{"compound": "Zn4S3Se", "space_group": "P3m1", "method": "Stillinger-Weber (force field)", "cell volume per atom [Å³ per atom]": 21}
{"compound": "In2ZrF6", "space_group": "P-3m1", "method": "DFT-LDA", "cell volume per atom [Å³ per atom]": 16}
{"compound": "Bi2CrAlO6", "space_group": "R3", "method": "r²SCAN", "cell volume per atom [Å³ per atom]": 12}
{"compound": "Cd2VO4", "space_group": "C2/m", "method": "r²SCAN", "cell volume per atom [Å³ per atom]": 13}
{"compound": "Ga2Al3As5", "space_group": "Cm", "system": "uniaxially strained by -2.4% along [100]", "method": "DFT-LDA", "cell volume per atom [Å³ per atom]": 22}
{"compound": "Cd5S2Se3", "space_group": "R3m", "system": "ε_biax = +0.5% in the (0001) plane", "method": "HSE", "cell volume per atom [Å³ per atom]": 28}
{"compound": "Ca2PtN2", "space_group": "I4/mmm", "method": "GGA-PBEsol", "cell volume per atom [Å³ per atom]": 16}
{"compound": "FePt", "space_group": "P4/nmm", "lab value": "FePt (P4/mmm): volume = 13.70 Å³/atom (diffraction)", "method": "r²SCAN", "remark": "doubtful: it relaxed to a cell whose proportions differ from the given one's by over 8%", "cell volume per atom [Å³ per atom]": 14}
{"compound": "YZr2Au", "space_group": "P4mm", "method": "HSE", "cell volume per atom [Å³ per atom]": 24}
{"compound": "HfCu6Ga", "space_group": "P4/mmm", "method": "r²SCAN", "cell volume per atom [Å³ per atom]": 13}
{"compound": "AuInSe2", "space_group": "P1", "method": "r²SCAN", "cell volume per atom [Å³ per atom]": 27}
{"compound": "La6Cu2SiGeSe14", "space_group": "P3", "system": "uniaxially strained by -2.4% along [1-100]", "method": "HSE", "cell volume per atom [Å³ per atom]": 25}
{"compound": "KLiS", "space_group": "P4/nmm", "method": "r²SCAN", "cell volume per atom [Å³ per atom]": 21}
{"compound": "ZnAsS3", "space_group": "C2/m", "system": "ε_biax = +1% in the (001) plane", "method": "rVV10", "cell volume per atom [Å³ per atom]": 22}
{"compound": "Ir3WO8", "space_group": "Immm", "method": "SevenNet-l3i5 (machine-learned potential)", "cell volume per atom [Å³ per atom]": 11}
{"compound": "calcium tungstate", "space_group": "I41/a", "system": "at a pressure of 3 GPa", "lab value": "CaWO4 (I41/a) at ambient pressure: volume = 13.02 Å³/atom (298 K, diffraction)", "method": "GGA-PBEsol", "cell volume per atom [Å³ per atom]": 12}